## trigonal Ge<sub>5</sub>SnS<sub>5</sub>Te in P3m1, -3.6% biaxial strain in the (0001) plane
rVV10 results
unit-cell parameter a: 3.703 Å
c-axis lattice parameter: 24.78 Å
density ρ: 4.344 g cm⁻³
mean nearest-neighbour distance: 2.596 Å
shortest Sn–neighbor distance in the first coordination shell: 2.990 Å
distance from Sn to its farthest first-shell neighbor: 2.990 Å

## Sn2GeSi5 in P3m1
DFT-r2SCAN results
unit-cell parameter a: 4.051 Å
c-axis lattice parameter: 13.44 Å
density ρ: 3.916 g cm⁻³
mean nearest-neighbour distance: 2.454 Å

## trigonal AuGeBi in P3m1
DFT-PBEsol results
unit-cell parameter a: 4.101 Å
c-axis lattice parameter: 4.771 Å
density ρ: 11.44 g cm⁻³
mean nearest-neighbour distance: 2.681 Å

## orthorhombic SnCu<sub>2</sub>Te<sub>3</sub> in Imm2, +2% biaxial strain in the (010) plane
DFT-r2SCAN results
unit-cell parameter a: 4.450 Å
b-axis length: 12.81 Å
c-axis lattice parameter: 6.203 Å
density ρ: 5.904 g cm⁻³
mean nearest-neighbour distance: 2.629 Å
shortest Cu–neighbor distance in the first coordination shell: 2.593 Å
measured: SnCu2Te3 (Imm2): a = 4.274, b = 12.833 Å (powder XRD, on the paper's own axes); unstrained SnCu2Te3 (cubic, F-43m): density 6.23 g/cm³

## trigonal Al<sub>3</sub>Cu<sub>4</sub>Ag in P3m1
DFT-r2SCAN results
unit-cell parameter a: 2.745 Å
c-axis lattice parameter: 16.86 Å
density ρ: 6.685 g cm⁻³
mean nearest-neighbour distance: 2.588 Å

## VSe in P63/mmc, +2% uniaxial strain along [0001]
DFT-r2SCAN results
remark: not the ground state
unit-cell parameter a: 3.768 Å
c-axis lattice parameter: 6.323 Å
density ρ: 5.548 g cm⁻³
mean nearest-neighbour distance: 2.689 Å
shortest Se–neighbor distance in the first coordination shell: 2.689 Å
distance from Se to its farthest first-shell neighbor: 2.689 Å
measured: unstrained VSe (hexagonal, P63/mmc): a = 3.587, c = 5.989 Å

## orthorhombic AlInSbBi in Pmm2, -2.4% biaxial strain in the (010) plane
DFT-r2SCAN results
unit-cell parameter a: 4.438 Å
b-axis length: 4.652 Å
c-axis lattice parameter: 6.317 Å
density ρ: 6.016 g cm⁻³
mean nearest-neighbour distance: 2.724 Å
shortest Al–neighbor distance in the first coordination shell: 2.665 Å

## chalcopyrite LiInTe2 in I-42d, +2.4% biaxial strain in the (110) plane
DFT-r2SCAN results
unit-cell parameter a: 6.512 Å
c-axis lattice parameter: 12.98 Å
density ρ: 4.553 g cm⁻³
mean nearest-neighbour distance: 2.797 Å
shortest In–neighbor distance in the first coordination shell: 2.819 Å
distance from In to its farthest first-shell neighbor: 2.831 Å
measured: unstrained LiInTe2 (I-42d): a = 6.398, c = 12.46 Å; unstrained LiInTe2 (tetragonal, I-42d): density 4.87 g/cm³

## In₃GaAlSb₅ in R3m
DFT-r2SCAN results
unit-cell parameter a: 4.523 Å
c-axis lattice parameter: 55.46 Å
density ρ: 5.324 g cm⁻³
mean nearest-neighbour distance: 2.732 Å
shortest Sb–neighbor distance in the first coordination shell: 2.658 Å
distance from Sb to its farthest first-shell neighbor: 2.841 Å

## Sn4Se3Te in R-3m, +1.5% biaxial strain in the (0001) plane
DFT-PBEsol results
unit-cell parameter a: 4.333 Å
c-axis lattice parameter: 40.95 Å
density ρ: 6.282 g cm⁻³
mean nearest-neighbour distance: 3.011 Å
shortest Se–neighbor distance in the first coordination shell: 2.993 Å
distance from Se to its farthest first-shell neighbor: 2.998 Å

## triclinic PtTe<sub>5</sub> in P-1
DFT-r2SCAN results
unit-cell parameter a: 4.102 Å
b-axis length: 6.655 Å
c-axis lattice parameter: 7.464 Å
density ρ: 7.751 g cm⁻³
mean nearest-neighbour distance: 2.795 Å
average bond length from Pt to its 6 closest atoms: 2.742 Å

## tetragonal NiRuSc<sub>2</sub> in P4/mmm
DFT-r2SCAN results
unit-cell parameter a: 3.200 Å
c-axis lattice parameter: 6.232 Å
density ρ: 6.496 g cm⁻³
mean nearest-neighbour distance: 2.744 Å
shortest Ni–neighbor distance in the first coordination shell: 2.755 Å
distance from Ni to its farthest first-shell neighbor: 2.755 Å